1. ordered Cd0.5Zn0.5Se0.75Te0.25 (R3m): HSE06 average volume per atom 27.5 A^3/atom
2. Sn2SrRb2Se4 (C2/m), (010) face, film 8.4 angstroms in thickness: PBEsol valence band maximum below the vacuum level 4.09 eV
3. Al2Ni2Y (I4/mmm): r²SCAN average volume per atom 16.2 A^3/atom
4. NbTiCN (C2/m), (110) face, film 7.8 angstroms in thickness: r2SCAN+rVV10 density of states within about 0.2 eV of the Fermi energy 0.370 states/eV per atom
5. AlAg2Pd3 (C2/m), Va_{Ag}^0 (site 2 of 3), 36-atom simulation cell: TM density of states within about 0.4 eV of the Fermi energy 0.277 states/eV per atom
6. ZrHf2N (Cmmm), B_{N}, 1 out of 9: PBEsol density of states within about 0.4 eV of the Fermi energy 0.604 states/eV per atom
7. L21 AlCo2Ta: HSE03 density of states within about 0.4 eV of the Fermi energy 0.214 states/eV per atom, spin polarization near EF 44.95 %, maximum local spin moment 1.371 μ_B [measured: ordered moment = 0.75 μB (for Co)]
8. MgBi4O8 (P-1): PBEsol incompressibility 87 GPa